Calculated properties

[DFT (PBEsol)] Pu2C3-type lanthanum sesquicarbide, neutral C vacancy, La-rich environment, 40 atoms per supercell (remark: doubtful: it includes the strain energy of another functional's geometry): ΔEf = 0.43 eV
[DFT (PBE)] Pb3SnTeS3 (P4/mmm, no. 123): atomic volume = 28.7 Å3/atom
[DFT (PBE)] RuNiGe2 (P21, no. 4) (remark: doubtful: it includes the strain energy of another functional's geometry): formation energy from the elements = -0.19 eV/atom
[r²SCAN+D3(BJ)] Janus SnSSe (P3m1), sheet, 2 layers (remark: doubtful): ionization energy = 6.68 eV
[r²SCAN+D3(BJ)-ATM] CdZnSe2 (P3m1), (11-20) surface, 6.2 Å film: conduction band minimum below the vacuum level = 3.73 eV
[DFT-LDA] NiZnAl4 (I422), (100) surface, 12.1 Å film: electronic DOS in a window of about ±0.2 eV centered on the Fermi energy = 0.442 states/eV per atom
[DFT (PBE)] magnesia (MgO) (F-43m, no. 216): computed width of the largest electronic gap close to EF = 3.482 eV, computed occupied-unoccupied gap = 3.482 eV; vs lab value: MgO (Fm-3m): band gap 7.8 eV
[DFT-LDA] BeGeAs2 (R3m, no. 160): lattice parameter along the a axis = 3.792 Å, lattice parameter c = 18.48 Å
[WC] hcp Ni (P63/mmc): electronic DOS in a window of about ±0.2 eV centered on the Fermi energy = 1.979 states/eV per atom, spin polarisation near the Fermi level = -82.76 %, largest single-site spin moment (m_max) = 0.643 μB; vs lab value: Ni (fcc, Fm-3m): ordered moment 0.6 μB (for Ni, 0 K, neutron diffraction)
[DFT (PBE)] Ge2SnSiO8 (P-1): directionally averaged hole effective mass (harmonic mean) = 1.412 mₑ, shear modulus (VRH average) = 122.8 GPa, Hill Young's modulus EH = 308.2 GPa, maximum phonon frequency at Γ (simulation cell) = 792.4 1/cm, formation energy referenced to the P21/c phases of GeSiO4 and GeSnO4 = 37.07 meV per atom
[DFT (PBEsol)] CdZnO2 (P-4m2), neutral Cd vacancy, under -2.4% of biaxial strain in the (001) plane (on the ordered crystal's own axes), 32-atom cell (remark: doubtful: the moment doesn't fit the electron count, so bands are partly filled on this k-mesh): computed occupied-unoccupied gap = 0.000 eV
[rev-vdW-DF2] PbSi3C3Sn (R3m, no. 160), 2D sheet, 2 ML: cleavage energy Ecl = 0.51 J m-2
[DFT (PBEsol)] ordered Ta0.5Nb0.5C (P-6m2, no. 187): electronic DOS in a window of about ±0.2 eV centered on the Fermi energy = 0.422 states/eV per atom, average electron speed at the Fermi level = 6.322 10⁵ m/s
[DFT (PBEsol)] TiNiSi (P-62m, no. 189): crystallographic density Dx = 5.792 g/cm³, mean nearest-neighbour (NN) spacing = 2.376 Å, lattice parameter along the a axis = 6.105 Å, lattice parameter c = 3.587 Å, average distance from Si to its 12 nearest neighbors = 2.631 Å
[revPBE] LiInAsCl (11-20) (R3m, no. 160), 8.4 Å thick: ionization energy = 4.94 eV
[DFT-LDA] Pb3SnO4 (Pm), sheet, 1 layer (remark: doubtful): ionization energy = 5.09 eV
[DFT-LDA] ordered Mg0.5Cd0.5S (11-20) (R3m, no. 160), 6.1 Å thick: computed E_gap = 2.19 eV
[r2SCAN meta-GGA] InGaBP3 (P3m1, no. 156): directionally averaged hole effective mass (harmonic mean) = 0.240 mₑ
[DFT (PBEsol)] silicon nitride (Si3N4), (0001)-oriented slab, ~7 Å thick, outermost N replaced by P: ionization energy = 5.83 eV
[DFT (PBE)] CdAs (Pbca, no. 61) (remark: doubtful: the gap is so narrow that the bands may be crossed or inverted): computed E_gap = 0.09 eV
[MACE-MPA-0 (machine-learned potential)] RbO3Br (11-20) (R3m, no. 160), 12.3 Å thick: surface energy γ = 0.17 J m-2
[DFT (PBE)] TiTaSi2 (Immm), (100) surface, 7.1 Å film: workfunction = 4.04 eV
[DFT (PBE)] Pd2TeSe (P-6m2) (remark: doubtful: it includes the strain energy of another functional's geometry): formation energy referenced to the P63/mmc phases of PdSe and PdTe = 16.39 meV per atom
[r2SCAN meta-GGA] ZnCdGeSiO6 (R3, no. 146), substitutional Ga on the Si site, 1 of 4 replaced: total spin moment ms of the cell = 1 μB, largest single-site spin moment (m_max) = 0.087 μB
[SevenNet-l3i5 (machine-learned potential)] RhPtO4 (P3m1), P substituting for O (site 2 of 4), 1 in 16 (remark: doubtful: it includes the strain energy of another functional's geometry): substitution energy = 1.64 eV
[PET-OMAD-S (machine-learned potential)] NaScPd2 (P4/mmm): atomic volume = 18.4 Å3/atom
[DFT (PBEsol)] Mo3Se2STe3, 2D sheet: mean nearest-neighbour (NN) spacing = 2.534 Å, thickness excluding van der Waals radii = 3.733 Å, lattice parameter along the a axis = 3.360 Å, b = 17.39 Å, average distance from S to its 3 nearest neighbors = 2.404 Å, average distance from Se to its 3 nearest neighbors = 2.524 Å
[PET-MAD-S 1.6 (machine-learned potential)] ScAl2P3 (P-6m2, no. 187): atomic volume = 17.2 Å3/atom
[DFT (PBE)] nickel monoaluminide (NiAl) (R-3m, no. 166), substitutional Co on the Ni site, 1 of 16 replaced: lattice parameter along the a axis = 2.730 Å, lattice parameter c = 11.70 Å, mean dopant–neighbour distance over the 12 closest atoms = 2.613 Å, relative change in mean atomic volume = -0.135 %
[DFT (PBEsol)] ordered CdS0.5Se0.5 (11-20) (R3m, no. 160), 8.6 Å thick (remark: doubtful: it includes the strain energy of another functional's geometry): surface energy γ = 0.36 J m-2
[PET-OMAD-S+D3(BJ) (machine-learned potential)] Bi2Sb2S3Se3 (Cm, no. 8), substitutional Cl on the Se site (site 1 of 3), 1 of 9 replaced: substitution energy = -0.50 eV
[BLYP] A15 V3Ga (Pm-3n): largest single-site spin moment (m_max) = 0.092 μB